r²SCAN run on ScMnSnN in P-6m2 finished: enthalpy of formation = -0.89 eV/atom
PBEsol+U+SOC run on trigonal praseodymium oxysulfide in P-3m1, +1.5% biaxial strain in (11-20), no Poisson relaxation finished: largest local spin magnetic moment μ_spin = 1.851 μ_B, magnitude of the largest atomic orbital magnetic moment = 1.977 μ_B
GGA-PBEsol run on RuW3Ni2Ag2Al8 in Fmmm finished: Debye temperature (elastic) = 386.7 K
GGA-PBEsol run on L11 PtCu in R-3m, ε_biax = -0.8% in the (10-10) plane finished: mean atomic volume = 13.3 A^3/atom
r²SCAN run on D022 trinickel aluminide finished: enthalpy of formation = -0.39 eV/atom; vs measured: Ni3Al (Pm-3m): formation enthalpy -150.8 kJ/mol (298 K)
HSE run on orthorhombic PbSnSe2 in Amm2, uniaxial [010] strain of +2% finished: calculated band gap E_g = 0.88 eV
HSE06+D3 run on triclinic C6H16CoN10O8 in P-1, ε_biax = +2.4% in the (001) plane finished: largest local spin magnetic moment μ_spin = 2.758 μ_B
r²SCAN run on hexagonal uranium(VI) oxide in P6/mmm finished: mean atomic volume = 13.5 A^3/atom; vs measured: UO3 (Pm-3m): volume 18.06 Å³/atom (diffraction)
HSE run on Sn3Pb3STe5 in Cm finished: lattice parameter a = 23.67 angstrom, cell length b = 4.491 angstrom, lattice parameter c = 7.777 angstrom, density ρ = 6.984 g/cc, mean NN distance = 2.984 angstrom, β (conventional cell) = 108.6 °
r²SCAN run on rhombohedral Ag2TiCl6 in R-3, at the lattice parameters of Ag2ZrCl6 finished: calculated min. direct gap = 1.734 eV
MACE-MPA-0 (machine-learned potential) run on cubic RuFeCoGa in F-43m finished: polycrystalline longitudinal elastic wave velocity v_l = 5.968 km s⁻¹, v_t (polycrystal) = 3.115 km s⁻¹, Debye temperature (elastic) = 442.5 K
r²SCAN run on orthorhombic TiRuSi in Pnma, uniaxial [010] strain of +2% (remark: doubtful: the average over energy may be far from the value at the Fermi level itself, and can even change the other way) finished: electronic DOS in a window of about ±0.4 eV centered on the Fermi energy = 0.424 states/eV per atom
DFT-LDA run on tetragonal Ru2NiSn in P4/mmm finished: elastic stiffness c13 = 216.6 GPa, elastic stiffness c33 = 322.3 GPa, elastic stiffness c44 = 177.7 GPa, polycrystalline Poisson's ratio ν (Hill average) = 0.307, polycrystalline longitudinal elastic wave velocity v_l = 5.902 km s⁻¹, v_t (polycrystal) = 3.115 km s⁻¹
HSE run on hexagonal Mn4SnC2As in P-6m2 (remark: not the ground state) finished: net spin moment = 1.89 μ_B/atom
GGA-PBEsol run on Ag7Cu in Cmmm finished: mean atomic volume = 16.0 A^3/atom
GGA-PBEsol run on orthorhombic Fe2Co4Si3Ge in Pmm2, uniaxial [001] strain of +1% finished: mean atomic volume = 11.8 A^3/atom
HSE06+D3(BJ) run on monoclinic HfZr2TiTe8 in P2/m, at 8 GPa finished: mean atomic volume = 23.5 A^3/atom
AM05 run on tetragonal KCuBi2O2Se2 in P-4m2, at the lattice parameters of AgCuBi2O2Se2 finished: reciprocal of the direction-averaged inverse hole effective mass = 0.611 mₑ
rVV10 run on C4H9N7 in P21/m (remark: doubtful) finished: electron effective mass m* = 2.14 mₑ
r²SCAN run on tetragonal ZrCoNi6 in P4/mmm finished: v_t (polycrystal) = 2.982 km s⁻¹, Debye temperature (elastic) = 436.9 K
PET-OMat-S (machine-learned potential) run on rhombohedral Pb4S3 in R-3m finished: shear modulus (VRH average) = 10.70 GPa, aggregate Young's modulus Y (VRH) = 29.30 GPa, elastic stiffness c11 = 46.66 GPa, elastic stiffness c12 = 26.24 GPa, elastic stiffness c13 = 35.97 GPa, elastic stiffness c33 = 54.94 GPa
M06-SX run on hexagonal Pt2Al3 in P63/mmc, at 9 GPa finished: calculated band gap E_g = 0.00 eV
MACE-MPA-0 (machine-learned potential) run on rhombohedral GaAl2C in R-3m finished: mean atomic volume = 14.8 A^3/atom
PET-OMat-S (machine-learned potential) run on hexagonal MgTiTe2 in P63/mmc finished: elastic stiffness c44 = 38.44 GPa, polycrystalline Poisson's ratio ν (Hill average) = 0.269, polycrystalline longitudinal elastic wave velocity v_l = 4.241 km s⁻¹, v_t (polycrystal) = 2.386 km s⁻¹, Debye temperature (elastic) = 273.5 K